Simulation summary

Q: What does LDA give for Al2ScZn (space group F-43m)?
A: The V/N is 16.2 Å^3/atom.

Q: What does r2SCAN+D3(BJ) give for InSiS₃ (space group C2/m)?
A: The static dielectric constant is 10.1.

Task: estimate the BEEF-vdW result for SbNO (space group Cc) (+1% biaxial strain parallel to (001)).
Answer: elastic strain energy 0.265 meV atom⁻¹ and avg. in-plane stress (+ = tension) 0.293 GPa

Q: What does PBEsol give for K₂TeSOF₄ (space group Cm) (cell parameters taken from Rb₂TeSOF₄)?
A: The mean clamped-ion dielectric constant is 2.535 and the long-wavelength index of refraction (isotropic average) is 1.592.

Q: What does HSE06 give for CaGa₂S₂Se₂ (space group Cccm) (cell parameters taken from SrGa₂S₂Se₂)?
A: The mean nearest-neighbor separation is 2.457 Å and the mean bond length between the Ca site and its 8 nearest neighbours is 3.203 Å.

Q: What does SCAN give for Fe₂AlSi (space group P4/mmm) (ε_biax = -3.6% in the (100) plane, all other strains zero)?
A: The density of electronic states g(E) within roughly 0.2 eV on either side of the Fermi level is 0.680 states/eV per atom, the average v_F is 3.253 10⁵ m/s, the elastic strain energy is 60.10 meV atom⁻¹ and the avg. in-plane stress (+ = tension) is -26.61 GPa.

Task: estimate the PBEsol result for Li2TlGaS4 (space group I-4).
Answer: ΔE_f -0.85 eV atom⁻¹

Q: What does PET-OMat-S (machine-learned potential) give for CsYTe₂ (space group P3̄m1) (remark: without LO-TO splitting)?
A: The highest phonon wavenumber at q = 0 (without LO–TO splitting) is 171 cm⁻¹.

Q: What does MACE-MPA-0 (machine-learned potential) give for Ni2AuSn (space group Cmcm)?
A: The lowest q = 0 optical phonon frequency ν_opt (minus sign if imaginary) is 48.65 cm⁻¹.

Task: estimate the PET-OMat-S (machine-learned potential) result for Mg2TiRh4In (space group P4/mmm).
Answer: lowest q = 0 optical phonon frequency ν_opt (minus sign if imaginary) 112.0 cm⁻¹

Q: What does PET-OMat-S (machine-learned potential) give for BaZn₃ (space group P4/mmm)?
A: The lowest q = 0 optical phonon frequency ν_opt (minus sign if imaginary) is 64.35 cm⁻¹.

Task: estimate the WC result for CrTiCoSi (space group F-43m) (remark: doubtful: it includes the strain energy of another functional's geometry).
Answer: ΔE_f -0.44 eV atom⁻¹

Task: estimate the PET-OMAD-S (machine-learned potential) result for Ge7Si3 (space group R3m).
Answer: V/N 21.8 Å^3/atom

Task: estimate the HISS result for Zr₃Se₂ (space group I4/mmm).
Answer: density of electronic states g(E) within roughly 0.2 eV on either side of the Fermi level 0.263 states/eV per atom

Task: estimate the PBEsol result for Co₂NiSn₂ (space group R3m).
Answer: density of electronic states g(E) within roughly 0.2 eV on either side of the Fermi level 0.723 states/eV per atom, second-order elastic constant C11 269.7 GPa, second-order elastic constant C12 130.5 GPa, second-order elastic constant C13 108.6 GPa, second-order elastic constant C33 183.1 GPa and second-order elastic constant C44 31.52 GPa

Task: estimate the RPA@r2SCAN result for TaMoSi₄C₆ (space group P3m1).
Answer: ΔE_f 0.04 eV atom⁻¹

Task: estimate the SevenNet-l3i5 (machine-learned potential) result for LiAgZnBr₄ (space group I4̄).
Answer: bulk modulus B_0 12 GPa

Task: estimate the LDA result for zinc metagermanate ilmenite.
Answer: V/N 9.6 Å^3/atom

Q: What does HSE06 give for Pb₃SnO₆ (space group R3̄) (pressure: 3 GPa)?
A: The relative volume change is -2.356 %.

Q: What does r2SCAN give for B1 aluminum nitride (-1.2% biaxial strain parallel to (001))?
A: The elastic strain energy is 3.940 meV atom⁻¹ and the avg. in-plane stress (+ = tension) is -6.564 GPa.

Q: What does AM05 give for CaZnSi (space group P4/nmm)?
A: The density of electronic states g(E) within roughly 0.2 eV on either side of the Fermi level is 0.179 states/eV per atom.

Task: estimate the PBEsol result for TaPt3 (space group Pm-3m).
Answer: lowest q = 0 optical phonon frequency ν_opt (minus sign if imaginary) 104.1 cm⁻¹, λ 0.891 and electron mean free path (EMFP) at room temperature 1.684 nm

Task: estimate the r2SCAN+rVV10 result for lead(II) oxide (space group Pnma) (pressure: 2 GPa).
Answer: calculated smallest valence-to-conduction band gap at the same k-point 2.125 eV
In the lab, PbO (P4/nmm) at ambient pressure shows a smallest direct gap of 2.84 eV (300 K, optical absorption).

Q: What does r2SCAN give for HfIr₇ (space group Fm3̄m)?
A: The density of electronic states g(E) within roughly 0.2 eV on either side of the Fermi level is 0.686 states/eV per atom.